## SiO₂ in C2/c
PBE results
volume: 15.6 Å^3/atom
expt.: volume 17.22 Å³/atom (diffraction)

## Cs3Bi2Br9 in P-3m1, +4.5% uniaxial strain along [1-100], other dimensions held
HSE06@PBE results
calculated band gap Eg: 3.16 eV
expt.: unstrained Cs3Bi2Br9 (P-3m1): band gap 2.5 eV

## Ga₂AlN₃ in Immm, uniaxial strain ε = -1% along [100]
HSE06@PBE results
calculated band gap Eg: 2.48 eV
expt.: Ga2AlN3 (alloy, P63mc): band gap 4.09 eV (film, photoluminescence peak)

## TaVO₅ in I4mm, in the unit cell of TaNbO₅
PBE results
remark: doubtful: the gap is so narrow that the bands may be crossed or inverted
calculated band gap Eg: 0.09 eV

## CdHgZn₂S₄ in P3m1, under biaxial strain of +1% in the (0001) plane
HSE06@PBE results
calculated band gap Eg: 1.63 eV

## MnCu₂S₃O₉ in P1̄
PBE+U results
highest spin moment of any atom: 4.600 μ_B

## Pd
rVV10 results
electronic DOS in a window of about ±0.2 eV centered on the Fermi energy: 2.404 states/eV per atom
average vF: 2.689 10⁵ m/s
Voigt–Reuss–Hill shear modulus: 40.08 GPa
modulus of elasticity (Hill average): 111.1 GPa
C11: 190.0 GPa
C12: 147.5 GPa
expt.: shear modulus 46.1 GPa (fcc), Young's modulus 123 GPa (polycrystal, 293 K), C11 227.1 GPa (single crystal, 300 K), C12 175.2 GPa (280 K)

## Ge5Sn7 in Cm
PET-MAD-S 1.6 (machine-learned potential) results
volume: 30.2 Å^3/atom